Simulation summary

DFT-r2SCAN run on AlIn2N5Sc2 (R3m) finished: V/N = 11.3 Å3/atom
DFT-PBEsol run on Mg4S5Sr (C2/m) finished: static dielectric constant κ = 17.5
DFT-HSE06 run on B4Ga3P7 (R3m), in the Ga3B4As7 lattice finished: calculated VBM–CBM gap = 1.52 eV
DFT-r2SCAN run on Cs2FO3Sb (I4mm) (remark: doubtful) finished: electron effective mass = 0.50 m₀
r2SCAN+SOC run on W5Ru3 (P-4m2) finished: calculated VBM–CBM gap = 0.00 eV
DFT-r2SCAN run on CaFe2O4-type strontium indate, -2% equibiaxial strain in (010) finished: unit cell dimension a = 9.652 Å, cell length b = 3.322 Å, c-axis lattice parameter = 11.31 Å, D_calc = 6.984 g/cm³, nearest-neighbor distance averaged over all atoms = 2.199 Å, d_min(In–first shell) = 2.113 Å; vs expt.: SrIn2O4 (Pnma): a = 9.809, b = 3.265, c = 11.449 Å (diffraction, on the paper's own axes)
HSE06+D3 run on H2Se3TeY2 (Pm) finished: calculated VBM–CBM gap = 1.89 eV
DFT-HSE06 run on ZrZnAl2 (P4/mmm), at 1.5 GPa (remark: without LO-TO splitting) finished: highest phonon wavenumber at q = 0 (without LO–TO splitting) = 334 cm^-1
DFT-PBEsol run on SiTiV (P4/nmm), -1% axial strain in the [100] direction finished: lowest Γ-point phonon frequency excluding acoustic modes (imaginary reported as negative) = 163.3 cm^-1
DFT-PBEsol run on GaInN4SnZn (Pm) finished: shear modulus (VRH average) = 66.44 GPa, modulus of elasticity (Hill average) = 173.3 GPa, highest Γ-point phonon frequency of the simulation cell = 654.2 cm^-1, energy of mixing ΔE_mix (reference states: ZnGa2SnN4 and ZnIn2SnN4, both in space group Pmm2) = 5.543 meV/atom, Poisson's ratio νH in the Hill approximation = 0.304, longitudinal sound speed in the polycrystalline material = 5.993 km s⁻¹
DFT-HSE06 run on Br2ITl (P63/mmc) finished: V/N = 51.4 Å3/atom
SCAN+rVV10 run on Al3Cu2PdScZr2 (Amm2) finished: calculated VBM–CBM gap = 0.00 eV
MS2 run on KLuO2 (R-3m) finished: calculated minimum direct band gap = 1.052 eV
WC run on Au2BaMgSn (F222) finished: calculated VBM–CBM gap = 0.00 eV
PBEsol+D3(BJ) run on SSeZn2 (I41/amd), P = 2 GPa finished: density of states within about 0.2 eV of the Fermi energy = 0.298 states/eV per atom
rVV10 run on PbSi2SnTe6 (P312) finished: ΔHf = -0.14 eV/atom
DFT-HSE06 run on Ag3Cs2H5 (C2/m) finished: calculated minimum direct band gap = 2.360 eV
optB86b-vdW run on F6NiPt (R-3) finished: net spin moment = 0.25 μB/atom; vs expt.: saturation moment per atom 0.136 μB (LiSbF6 type, 4.2 K, magnetization vs 1/H)
PET-MAD-S 1.6+D3(BJ) (machine-learned potential) run on CaCu2S3SeSi (Cm) finished: ΔHf = -1.01 eV/atom
B1WC run on AlHRbSb (R3m) finished: calculated VBM–CBM gap = 2.63 eV
B1WC run on LiAuH2 (R-3m), +3% uniaxial strain along [0001] finished: calculated minimum direct band gap = 1.265 eV
DFT (LDA) run on InLuPd4 (F-43m) finished: density of states within about 0.2 eV of the Fermi energy = 0.536 states/eV per atom
BEEF-vdW run on CuIrMgSc (F-43m) finished: ΔHf = -0.51 eV/atom
r2SCAN+D3(BJ) run on Mo3S3Se2Te (Cm) finished: V/N = 20.1 Å3/atom